DFT results

* CsKZn2P2 (P-3m1): PBEsol calculated band gap 0.56 eV
* AgAlS2 (P3m1): HSE03 calculated band gap 2.63 eV; vs expt.: AgAlS2 (chalcopyrite, I-42d): band gap 3.13 eV
* cotunnite HfO2 (Pnma), +2.4% biaxial strain in the (001) plane: HSE06 calculated band gap 5.09 eV; vs expt.: unstrained HfO2 (P21/c): band gap 5.9 eV
* FrCsPb2F6 (Fm-3m, #225), -2.4% biaxial strain parallel to (111), zero out-of-plane strain: B3LYP calculated band gap 4.26 eV
* B2NP (R3m, #160), (0001)-plane biaxial strain: +0.75%: HSE06 calculated band gap 1.12 eV
* β-cristobalite AlPO4 (F-43m, #216): r2SCAN-L calculated band gap 5.63 eV; vs expt.: AlPO4 (phase not stated): optical gap 8.1 eV
* YGaN2 (P-4m2, #115): HSE06 calculated band gap 1.60 eV
* Mn2Co3Al (Cmmm), +2.25% biaxial strain in the (100) plane: rev-vdW-DF2 calculated band gap 0.00 eV
* ordered In0.6Ga0.4Sb (Cm, #8): MN15 calculated band gap 0.83 eV
* MoZr3Nb2N6 (P-6m2, #187), in the HfZr3Nb2N6 lattice: HSE06 calculated band gap 0.00 eV
* Cs2CoCl4F2 (I4/mmm): PBEsol calculated band gap 0.00 eV
* LaRu2Ga2 (I4/mmm, #139): rMS-RPBEl calculated band gap 0.00 eV
* CaLa2Al2 (Cmmm, #65): vdW-DF-C09 calculated band gap 0.00 eV
* YbNi2Si2 (I4/mmm, #139), (100)-plane biaxial strain: -0.75%: HSE06 calculated band gap 0.00 eV
* ordered Ga0.75Al0.25N (P-43m, #215), uniaxially strained by +0.8% along [001]: HSE06 calculated band gap 3.60 eV; vs expt.: Ga0.75Al0.25N (alloy, P63mc): band gap 3.95 eV (film, 106 nm, 300 K, spectroscopic ellipsometry)
* MgAu5As (P4/mmm, #123): HSE06 calculated band gap 0.00 eV